With PBEsol, we obtain for KC8 in P6/mmm, #191 a DOS near EF (about ±0.2 eV) of 0.224 states/eV per atom.
Calculations on Sr2ScTaO6 in P4/mmm, #123 (+3.6% shear strain between [110] and [001]) with LDA (remark: doubtful) yield an electron band mass of 0.40 m_e.
With LDA, we obtain for MnNiP in P-62m (-1.2% biaxial strain in the (0001) plane) a net magnetic moment μ of 0.61 μ_B/atom.
Calculations on CsAuO in Cmcm with PBE yield a volume per atom of 32.8 Å³/atom. Experiment gives CsAuO (I4/mmm) a volume of 26.54 Å³/atom (diffraction).
With WC, we obtain for ZrN in P6_3/mmc, #194 a DOS near EF (about ±0.2 eV) of 0.347 states/eV per atom and a mean Fermi speed of 5.644 10⁵ m/s.
With PBE, we obtain for a two-dimensional structure of IrO2 a work function of 6.40 eV.
Calculations on HfWMoC2 in R3m with r²SCAN yield a DOS near EF (about ±0.2 eV) of 0.651 states/eV per atom.
Calculations on cubic double perovskite Sr2GaSbO6 (+2% biaxial strain in the (110) plane) with PBE yield a theoretical band gap Eg of 0.74 eV. Experiment gives unstrained Sr2GaSbO6 (I4/m) a band gap of 3.52 eV (powder, 295 K, diffuse reflectance).